Calculated properties

Ge1 Pb1 Sn2 in Pmm2 / GGA-PBEsol / volume 33.2 Å³/atom
Mg1 S3 Zn2 in P3m1 / GGA-PBEsol / mean electron mass 0.19 m_e
rutile magnesium difluoride / GGA-PBEsol (remark: without LO-TO splitting) / top optical phonon 500 cm-1; vs experimental value: highest zone-centre phonon = 511.2 cm⁻¹ (rutile, single crystal, 300 K, Raman spectroscopy)
Al3 B2 In1 N6 in Cm / rev-vdW-DF2 / mean electron mass 0.45 m_e
Br1 Cd4 P1 Te2 in Pmm2, uniaxial strain ∥ [100]: +0.8% / GLLB-SC / calculated smallest direct gap 0.981 eV
Fe1 Nb1 O6 Pb2 in P4/mmm, uniaxial strain ∥ [001]: +1.6% / revTPSS / calculated band gap 0.00 eV; vs experimental value: unstrained PbFe0.5Nb0.5O3 (perovskite, Cm): band gap = 2.67 eV (ceramic)
InGa3S4 in P3m1, +2% biaxial strain in the (0001) plane / rev-vdW-DF2 / hole mass (harmonic mean over directions) 0.292 m_e / energy relative to the unstrained cell 6.017 meV/atom / mean in-plane stress, positive in tension 2.170 GPa
Ni3Pb2S2 in R-3m / LDA / volume 16.6 Å³/atom; vs experimental value: volume = 17.51 Å³/atom (diffraction)
Cr2 Mo1 N4 Ti1 in P2/m / r²SCAN (remark: doubtful: it includes the strain energy of another functional's geometry) / energy of formation -0.91 eV/atom
MnGa4 in Im-3m / GGA-PBE / lattice constant a 5.602 Å / density 6.306 g/cm³ / mean distance to the nearest neighbour 2.426 Å; vs experimental value: a = 5.596 Å (cubic PtHg4 type, 300 K, powder X-ray diffraction)
caesium lead fluoride in Pm-3m, lattice fixed to that of CsCaF3 / GGA-PBE (remark: doubtful) / hole mass (harmonic mean over directions) 0.248 m_e
Al4 Ge1 S10 Si1 in Pmn21 / GGA-PBE / mean electron mass 0.40 m_e